Calculated properties

* Zr2N2S [#164]: WC calculated smallest direct gap 1.571 eV
* cubic rubidium hexafluorogermanate [#225]: hybrid DFT (HSE06) calculated smallest direct gap 8.711 eV
* HgZn2SeTe2 [#119]: HSE06@PBE calculated smallest direct gap 1.066 eV
* InAl2N3 [#119], -1.5% biaxial strain in the (001) plane: HSE06@PBE calculated smallest direct gap 2.932 eV
* zinc-blende CdTe [F-43m], +3% biaxial strain in the (001) plane, other dimensions held: revPBE+D3(BJ) calculated smallest direct gap 0.574 eV [measured: unstrained CdTe (sphalerite, F-43m): band gap 1.5 eV (at Γ)]
* B2NAs [P-4m2]: B3LYP calculated smallest direct gap 1.577 eV
* GeSi3 [#156], -1% uniaxial strain along [0001]: HSE06@PBE calculated smallest direct gap 1.227 eV
* CuAu-ordered InGaP2 [#115], +1.5% biaxial strain in the (001) plane: DFT (PBEsol) calculated smallest direct gap 0.845 eV [measured: unstrained Ga0.5In0.5P (alloy, F-43m): band gap 1.98 eV]
* rocksalt strontium selenide, -0.75% uniaxial strain along [001]: GW (G0W0 from PBEsol) calculated smallest direct gap 4.037 eV [measured: unstrained SrSe (Fm-3m): smallest direct gap 4.47 eV (single crystal, optical spectra)]
* matlockite-type BaFBr [#129]: DFT (r2SCAN) calculated smallest direct gap 5.407 eV [measured: optical gap 7.6 eV (excitation spectrum threshold)]
* CaMg2Sb2 [#164], at 2 GPa: DFT-LDA calculated smallest direct gap 1.361 eV
* LaYO3 [P-6m2]: GW (G0W0 from PBE) calculated smallest direct gap 3.538 eV